DFT (r2SCAN) run on kesterite Ag₂ZnSiS₄ finished: a-axis length = 5.706 angstrom, c lattice constant = 10.21 angstrom, density = 4.371 g/cc, nearest-neighbor distance averaged over all atoms = 2.268 angstrom [experimental value: Ag2ZnSiS4 (monoclinic, Pc): density = 4.366 g/cm³ (calculated from X-ray cell)]
HISS run on Hf1 Hg2 Zr3 (space group No. 99) finished: volume per atom = 22.2 Å^3/atom
hybrid DFT (HSE06) run on Mg1 O6 Te1 Zr1 (space group No. 149), +3% equibiaxial strain in (112̄0), other strain components zero (remark: without LO-TO splitting) finished: highest Γ-point phonon frequency = 684 1/cm
r2SCAN+rVV10 run on CaCuAg (space group Imma) finished: density of states within about 0.2 eV of the Fermi energy = 0.554 states/eV per atom
SCAN run on NbV3C4 (space group Pmmm) (remark: doubtful: it includes the strain energy of another functional's geometry) finished: heat of formation = -0.51 eV per atom
DFT-PBEsol run on Ge1 Si3 V1 W1 (space group No. 8) finished: bulk resistivity at room temperature = 15.6 uOhm cm
DFT-PBEsol run on CdPbGeO4 (space group Pmc21), +1.6% biaxial strain in the (100) plane, other dimensions held finished: lowest optical phonon frequency at Γ (imaginary shown as negative) = 55.81 1/cm
DFT (r2SCAN) run on Ba2 Se6 W1 Zn1 (space group No. 225) finished: heat of formation = -1.04 eV per atom
rVV10 run on As1 Cl1 Se1 (space group No. 11) finished: arithmetic mean of the Voigt and Reuss shear moduli = 13.74 GPa, polycrystalline Young's modulus (Hill) = 35.36 GPa, Poisson's ratio (Voigt–Reuss–Hill average) = 0.287, hole effective mass (harmonic mean over directions) = 1.793 m₀
HSE12 run on ThCr2Si2-type SrCo2Si2 (space group I4/mmm) finished: lowest optical phonon frequency at Γ (imaginary shown as negative) = 155.0 1/cm
PBEsol+D3(BJ) run on Ba1 Cl6 Cs1 Ga1 (space group No. 149) (remark: doubtful) finished: hole effective mass (harmonic mean over directions) = 2.004 m₀
LAK run on Al6 Cu1 La1 (space group No. 123) finished: heat of formation = -0.32 eV per atom
DFT (LDA) run on In1 Sn1 Te3 (space group No. 162) finished: density of states within about 0.4 eV of the Fermi energy = 0.215 states/eV per atom
DFT (r2SCAN) run on ε-Fe finished: volume per atom = 9.9 Å^3/atom [experimental value: Fe (Im-3m): volume = 11.84 Å³/atom (diffraction)]
hybrid DFT (HSE06) run on Ba1 F6 Mo1 (space group No. 148) finished: largest local magnetic moment (spin contribution) = 1.288 Bohr magnetons
DFT-PBEsol run on Cs2PbCl2At2 (space group I4/mmm), +2% uniaxial strain along [110], other dimensions held finished: lowest optical phonon frequency at Γ (imaginary shown as negative) = 18.65 1/cm, one-third of the trace of the high-frequency dielectric tensor = 4.062, n_avg (long-wavelength limit, mean over directions) = 2.015